{"formula": "Al2TaNbO8", "sg": "C2/m", "xc": "MS2", "remark": "doubtful: it includes the strain energy of another functional's geometry", "formation energy [eV per atom]": -2.9}
{"formula": "WFe", "sg": "Cmmm", "xc": "r2SCAN", "density of states within about 0.4 eV of the Fermi level [states/eV per atom]": 0.647, "largest spin moment on one atom [μB]": 2.405}
{"formula": "MnSbSe2I", "sg": "C2/m", "case": "ferromagnetic (001) planes stacked antiferromagnetically", "xc": "WC", "largest spin moment on one atom [μB]": 4.155}
{"formula": "beta-GaAlO3", "case": "+3% uniaxial deformation along [010], cell otherwise fixed", "xc": "PBEsol", "hole mass (harmonic mean over directions) [m_e]": 5.545}
{"formula": "La3Tl", "sg": "Pm-3m", "case": "(001)-plane biaxial strain: -1.2%", "xc": "r2SCAN", "density of states within about 0.2 eV of the Fermi level [states/eV per atom]": 1.296, "mean Fermi velocity [10⁵ m/s]": 2.919, "energy relative to the unstrained cell [meV/atom]": 1.174, "mean in-plane stress, positive in tension [GPa]": -0.647}
{"formula": "NiCu", "sg": "C2/m", "xc": "MACE-MPA-0 (machine-learned potential)", "volume [Å³ per atom]": 11}
{"formula": "Ni3Pd", "sg": "Cmmm", "xc": "EAM (force field)", "volume [Å³ per atom]": 12}
{"formula": "cubic GaAs", "case": "(001)-plane biaxial strain: -3%", "xc": "MACE-MPA-0 (machine-learned potential)", "lowest optical phonon at the zone centre (negative if imaginary) [cm⁻¹]": 252.9}
{"formula": "t-Se", "case": "under biaxial strain of +1.6% in the (10-10) plane, other dimensions fixed", "xc": "PBE+D3(BJ)", "lowest optical phonon at the zone centre (negative if imaginary) [cm⁻¹]": 119.5}
{"formula": "ReO3-type WO3", "xc": "HSE06@PBE", "theoretical band gap [eV]": 2.2, "experiment": "WO3 (P21/c): band gap 2.6 eV (n-type)"}
{"formula": "Al3NbC4", "sg": "Cmmm", "xc": "r2SCAN", "density [g/cm³]": 4.572, "mean distance to the nearest neighbour [Å]": 2.145, "lattice constant a [Å]": 6.063, "lattice constant b [Å]": 8.605, "lattice constant c [Å]": 3.089, "mean distance from the Al site to its 6 nearest neighbours [Å]": 2.154}
{"formula": "PbO", "case": "freestanding sheet, +0.5% uniaxial strain along the shortest lattice vector", "xc": "PBE+D3(BJ)", "ionization energy [eV]": 4.8}
{"formula": "CdTaO3", "sg": "Pm-3m", "case": "on the lattice of HgTaO3", "xc": "PBE", "remark": "without LO-TO splitting", "highest zone-center phonon [cm⁻¹]": 501}
{"formula": "Rb2Pt3S4", "sg": "Fmmm", "xc": "PBEsol", "volume [Å³ per atom]": 25, "experiment": "volume 25.59 Å³/atom (diffraction)"}
{"formula": "TiGeO4", "sg": "F-43m", "xc": "GW (G₀W₀@PBE)", "theoretical band gap [eV]": 6.9}
{"formula": "NaInB2C2", "sg": "P-3m1", "case": "pressure: 6 GPa", "xc": "PBEsol", "lattice constant a [Å]": 2.796, "lattice constant c [Å]": 9.141, "density [g/cm³]": 4.921, "mean distance to the nearest neighbour [Å]": 1.974, "shortest distance from C to its first shell of neighbours [Å]": 1.615, "longest distance from C to its first shell of neighbours [Å]": 1.615}